First-principles data

crystal  symmetry  system  theory  volume [Å³ per atom]  observed
Y6Ge3Se2S  C2/m, no. 12  (001) plane strained biaxially by +0.75%  hybrid DFT (HSE06)  25  -
barium trisulfide (BaS3)  Aea2, no. 41  -  DFT (r2SCAN)  29  BaS3 (P21212): volume = 24.16 Å³/atom (diffraction)